Calculated properties

GaInTiY [F-43m, No. 216] by SOGGA (remark: not the ground state; without LO-TO splitting) → maximum zone-center phonon frequency (no LO-TO splitting) 187 1/cm
Y6WO12 [R-3], -1.5% biaxial strain in the (11-20) plane by r2SCAN (remark: without LO-TO splitting) → maximum zone-center phonon frequency (no LO-TO splitting) 815 1/cm
Au<sub>2</sub>Ga<sub>2</sub>Zn [P-3m1, No. 164], at the lattice parameters of Pt<sub>2</sub>ZnGa<sub>2</sub> by MACE-MPA-0 (machine-learned potential) (remark: without LO-TO splitting) → maximum zone-center phonon frequency (no LO-TO splitting) 239 1/cm
F<sub>4</sub>K<sub>2</sub>O<sub>2</sub>W [C2/m, No. 12] by r2SCAN (remark: without LO-TO splitting) → maximum zone-center phonon frequency (no LO-TO splitting) 874 1/cm
Cu<sub>2</sub>HfZr [P4mm, No. 99] by PBEsol (remark: without LO-TO splitting) → maximum zone-center phonon frequency (no LO-TO splitting) 206 1/cm
21R-silicon carbide [R3m, No. 160] by r2SCAN (remark: without LO-TO splitting) → maximum zone-center phonon frequency (no LO-TO splitting) 961 1/cm; vs lab value: SiC (3-layer polytype, F-43m): highest zone-centre phonon = 795 cm⁻¹ (Raman)
WSi [P4/nmm], +1% uniaxial strain along [100] by HSE06 (remark: without LO-TO splitting) → maximum zone-center phonon frequency (no LO-TO splitting) 398 1/cm
Pd<sub>5</sub>Pt [P4/mmm, No. 123], at the lattice parameters of Pd<sub>5</sub>Ni by PBEsol (remark: without LO-TO splitting) → maximum zone-center phonon frequency (no LO-TO splitting) 253 1/cm
Sc6TaSbO2 [Fm-3m], on the lattice of Sc6TaNbO2 by HSE12s (remark: without LO-TO splitting) → maximum zone-center phonon frequency (no LO-TO splitting) 412 1/cm
magnesium tantalate [P4<sub>2</sub>/mnm, No. 136], +1.6% uniaxial deformation along [110], cell otherwise fixed by MACE-MPA-0+D3(BJ) (machine-learned potential) (remark: without LO-TO splitting) → maximum zone-center phonon frequency (no LO-TO splitting) 869 1/cm
Ge<sub>3</sub>O<sub>8</sub>Si [P-4, No. 81], biaxial ε<sub>∥</sub> = +1.2%, (001) plane by HSE06 (remark: without LO-TO splitting) → maximum zone-center phonon frequency (no LO-TO splitting) 1066 1/cm
Bi2O3 [R-3c] by r2SCAN (remark: without LO-TO splitting) → maximum zone-center phonon frequency (no LO-TO splitting) 534 1/cm
Al<sub>4</sub>As<sub>4</sub>Ga<sub>2</sub>NP [Cm, No. 8], +3% [001]/[010] shear strain by r2SCAN (remark: without LO-TO splitting) → maximum zone-center phonon frequency (no LO-TO splitting) 617 1/cm
BaSrTe<sub>2</sub> [R3m, No. 160] by MACE-MPA-0 (machine-learned potential) (remark: without LO-TO splitting) → maximum zone-center phonon frequency (no LO-TO splitting) 139 1/cm
beta-molybdenum disilicide [P6<sub>2</sub>22, No. 180] by BEEF-vdW (remark: without LO-TO splitting) → maximum zone-center phonon frequency (no LO-TO splitting) 408 1/cm; vs lab value: MoSi2 (I4/mmm): highest zone-centre phonon = 440 cm⁻¹ (Raman scattering)
Al<sub>3</sub>Ga<sub>2</sub>N<sub>5</sub> [Imm2, No. 44] by PET-OMat-S (machine-learned potential) (remark: without LO-TO splitting) → maximum zone-center phonon frequency (no LO-TO splitting) 753 1/cm
AsPS<sub>6</sub>Sr<sub>2</sub> [R3, No. 146] by rVV10 (remark: without LO-TO splitting) → maximum zone-center phonon frequency (no LO-TO splitting) 545 1/cm
AuCuV<sub>2</sub> [P4mm, No. 99] by PET-MAD-S 1.6 (machine-learned potential) (remark: without LO-TO splitting) → maximum zone-center phonon frequency (no LO-TO splitting) 311 1/cm
WC-type zirconium monosulfide, +2% biaxial strain parallel to (10-10), zero out-of-plane strain by r2SCAN (remark: without LO-TO splitting) → maximum zone-center phonon frequency (no LO-TO splitting) 303 1/cm
SrIrRhO6 [P312] by PBEsol (remark: without LO-TO splitting) → maximum zone-center phonon frequency (no LO-TO splitting) 662 1/cm
ScIn2AlN4 [R-3m], at 8 GPa by PET-OMAD-S (machine-learned potential) (remark: without LO-TO splitting) → maximum zone-center phonon frequency (no LO-TO splitting) 672 1/cm
CaSe<sub>4</sub>TeZn<sub>4</sub> [Imm2, No. 44] by r2SCAN (remark: without LO-TO splitting) → maximum zone-center phonon frequency (no LO-TO splitting) 278 1/cm
As<sub>3</sub>In<sub>4</sub>Sb [R3m, No. 160], biaxial ε<sub>∥</sub> = -1%, (0001) plane by N12 (remark: without LO-TO splitting) → maximum zone-center phonon frequency (no LO-TO splitting) 216 1/cm
HgMg<sub>3</sub>Se<sub>3</sub>Te [P3m1, No. 156], +2.4% biaxial strain parallel to (11-20), zero out-of-plane strain by r2SCAN (remark: without LO-TO splitting) → maximum zone-center phonon frequency (no LO-TO splitting) 280 1/cm
chalcopyrite zinc germanium phosphide [I-42d, No. 122], biaxial ε<sub>∥</sub> = -0.5%, (110) plane by HSEsol+SOC (remark: without LO-TO splitting) → maximum zone-center phonon frequency (no LO-TO splitting) 414 1/cm; vs lab value: unstrained ZnGeP2 (I-42d): highest zone-centre phonon = 399 cm⁻¹ (optical phonon spectroscopy)
F<sub>6</sub>IRb [R-3m, No. 166] by PET-MAD-S 1.6 (machine-learned potential) (remark: without LO-TO splitting) → maximum zone-center phonon frequency (no LO-TO splitting) 576 1/cm
hexagonal vanadium disilicide by PBEsol (remark: without LO-TO splitting) → maximum zone-center phonon frequency (no LO-TO splitting) 427 1/cm
CGe<sub>3</sub>Si<sub>2</sub> [Imm2, No. 44], +1.5% [010]/[100] shear strain by MACE-MPA-0 (machine-learned potential) (remark: without LO-TO splitting) → maximum zone-center phonon frequency (no LO-TO splitting) 485 1/cm
Cs<sub>4</sub>F<sub>5</sub>Tl [I4, No. 79] by PBEsol (remark: without LO-TO splitting) → maximum zone-center phonon frequency (no LO-TO splitting) 211 1/cm
Cu<sub>2</sub>PS<sub>4</sub> [I-42m, No. 121] by SevenNet-l3i5 (machine-learned potential) (remark: without LO-TO splitting) → maximum zone-center phonon frequency (no LO-TO splitting) 470 1/cm
Ba<sub>3</sub>GeO<sub>5</sub> [P-43m, No. 215] by BLYP (remark: without LO-TO splitting) → maximum zone-center phonon frequency (no LO-TO splitting) 677 1/cm
AlB<sub>3</sub>N<sub>3</sub>P [R3m, No. 160] by PBEsol (remark: without LO-TO splitting) → maximum zone-center phonon frequency (no LO-TO splitting) 1145 1/cm